- ordered Sc0.75Al0.25N (P21/m, no. 11): rev-vdW-DF2 computed E_g^dir 0.278 eV
- InAlO3 (R3c, no. 161), (0001) plane strained biaxially by +0.75%: PBEsol V/N 10.3 Å3/atom
- WO3 (Pm-3m, no. 221): TPSS V/N 14.1 Å3/atom; vs experimental value: WO3 (P21/c): volume 13.22 Å³/atom (diffraction)
- Eu2OTe (R-3m, no. 166), +2.4% strain along [11-20], no Poisson relaxation: PBE total magnetic moment per atom 3.50 μ_B/atom
- 2H-SiC (P63mc, no. 186): PBEsol isotropic aggregate V_P 12.07 km/s, v_t (polycrystal) 7.580 km/s, θ_D from the mean sound velocity 1140 K; vs experimental value: SiC (3C, F-43m): Debye temperature 1200 K (300 K); SiC (phase not stated): longitudinal speed of sound 12200 m/s (ceramic, ultrasonic pulse-echo), transverse speed of sound 7485 m/s (ceramic)
- NbN (Fm-3m): PBE ν (Hill average) 0.324, isotropic aggregate V_P 7.602 km/s, v_t (polycrystal) 3.883 km/s, θ_D from the mean sound velocity 583.9 K; vs experimental value: Poisson's ratio 0.26 (sound velocity), Debye temperature 363 K (calorimetric, heat capacity); NbN (hexagonal epsilon-NbN, P63/mmc): longitudinal speed of sound 8.77 km/s (ceramic, 300 K, ultrasonic interferometry), transverse speed of sound 4.91 km/s (ceramic, 300 K, ultrasonic interferometry)
- ordered LiTa0.5Nb0.5O3 (C2, no. 5), +3% strain along [001], no Poisson relaxation: PW91 (remark: doubtful) CBM effective mass 4.93 m₀
- shandite-type Co3Sn2S2, (0001) plane strained biaxially by -0.5%: PBE total magnetic moment per atom 0.14 μ_B/atom; vs experimental value: unstrained Co3Sn2S2 (R-3m): saturation moment per atom 0.1412 μB (single crystal, 50 K, saturation magnetisation from M-H loop)
- anticotunnite Cs2Se, relaxed from Pnma: SevenNet-0 (machine-learned potential) V/N 46.6 Å3/atom
- HfSnGe2O8 (Cmm2, no. 35), (010) plane strained biaxially by +1.2%: PBEsol CBM effective mass 0.26 m₀
- ordered Mg0.25Zn0.75O (P3m1, no. 156): PBEsol m_h* (harmonic average over directions) 0.622 m₀
- Mg14ZnSb (P-6m2, no. 187): r2SCAN formation energy -0.03 eV per atom
- Al2O3 (R-3, no. 148), (0001) plane strained biaxially by -1.5%: PBEsol V/N 8.9 Å3/atom; vs experimental value: unstrained Al2O3 (R-3c): volume 8.47 Å³/atom (diffraction)
- Cu2ZrP2 (P-3m1, no. 164), (0001) plane strained biaxially by +0.8%: PBEsol cell parameter a 3.811 Å, lattice parameter c 6.059 Å, ρ 6.106 g/cm³, average nearest-neighbor distance 2.367 Å, shortest Zr–neighbor distance in the first coordination shell 2.677 Å, first-shell Zr bond distance (max.) 2.677 Å
- GeSi2N4 (P21/m, no. 11), at 10 GPa: PBEsol V/N 10.6 Å3/atom
- GeMgO2 (P21/m, no. 11): HSE06@PBE computed band gap E_g 3.16 eV